Calculated properties

At the HSE06+D3(BJ) level, ZrMoS2Te2 [P3m1] (remark: doubtful: it includes the strain energy of another functional's geometry) shows an enthalpy of formation of -0.86 eV per atom.
At the G0W0+BSE level, La2Zr2O7 [C2/m] shows an index of refraction at 589 nm (excitons included) of 2.002.
At the HSE06 level, Sc4Au3Zn [P4/mmm] shows an average DOS within approximately ±0.2 eV of the Fermi level of 0.425 states/eV per atom.
According to SCAN+rVV10, PdAuAgSn2 [P3m1] has an enthalpy of formation of -0.13 eV per atom.
At the HSE06 level, Mg2Hg2ZnSe5 [Imm2] (on the lattice of Mg2Cd2ZnSe5) shows a calculated lowest direct bandgap of 1.631 eV.
According to HSE06, In8Al [I4/mmm] has an enthalpy of formation of 0.06 eV per atom.
According to PET-MAD-S 1.6 (machine-learned potential), NaCaLuF6 [P3] has a bulk modulus of 87 GPa.
At the PET-OMat-S (machine-learned potential) level, BeHgZn3Se5 [C222] (C2 order with 40% unlike pairs) shows a Debye temperature from elastic constants of 249.0 K.
Experiment gives C10H6Te2 (P-1) at ambient pressure a volume of 13.11 Å³/atom (298 K, diffraction). According to r2SCAN+D3(BJ), C10H6Te2 [P-1] (at p = 0.5 GPa) has a V/N of 12.1 Å³/atom.
According to PBEsol, YPt2B2C [I4/mmm] has a bulk modulus of 222 GPa.
According to PBEsol+D3, ordered HgPb2Se0.5Te2.5 [P3m1] (remark: doubtful: the gap is so narrow that the bands may be crossed or inverted) has a calculated band gap Eg of 0.06 eV.
At the HSE06 level, La2Pt2Pd2P3 [I-4m2] shows a calculated band gap Eg of 0.00 eV.
According to r2SCAN, NiGe [P213] has an a-axis length of 4.671 Å, a ρ of 8.560 g/cm^3, an average nearest-neighbor distance ⟨dNN⟩ of 2.428 Å and a shortest interatomic distance involving Ni of 2.428 Å.
According to GW (G0W0@r2SCAN), ordered In0.4Ga0.6P0.8As0.2 [Cm] (at p = 4 GPa) (remark: doubtful: the k-points may have missed a band edge, or a crossing of bands) has a calculated band gap Eg of 2.00 eV.
According to PET-OMAD-S (machine-learned potential), Y4AlP5 [I4/m] has a V/N of 21.0 Å³/atom.
According to MACE-MPA-0 (machine-learned potential), La3Zn2Sn2 [Immm] has an enthalpy of formation of -0.64 eV per atom.
At the PBEsol level, Hg3SSe2 [P3m1] shows an enthalpy of formation of -0.19 eV per atom.
According to LDA, W2MoSe4Te2 [P3m1] (remark: doubtful: it includes the strain energy of another functional's geometry) has an enthalpy of formation of -0.47 eV per atom.
According to rev-vdW-DF2, SnHfBr6 [C2/m] (remark: doubtful) has a hole effective mass mh* harmonically averaged over directions of 0.465 m0.
At the rev-vdW-DF2 level, In2B2Sb3As [P3m1] shows an average DOS within approximately ±0.2 eV of the Fermi level of 0.202 states/eV per atom.
At the PBEsol level, VPtAl [P63/mmc] (FM ordering) shows an a-axis length of 4.353 Å, a unit-cell edge length c of 5.155 Å, a ρ of 10.72 g/cm^3 and an average nearest-neighbor distance ⟨dNN⟩ of 2.535 Å.
At the WC level, KFeHf2O6 [Amm2] (remark: not the ground state) shows a largest local spin magnetic moment μ_spin of 3.978 μ_B.
According to HSE06, Tl2Te [P-3m1] (+1.5% biaxial strain in the (0001) plane) has a calculated lowest direct bandgap of 1.036 eV, an energy relative to the unstrained structure of 1.766 meV atom⁻¹ and an average in-plane normal stress (+ tensile, − compressive) of 0.396 GPa.
According to HSE06, SrTeWO6 [P3] has a V/N of 15.4 Å³/atom.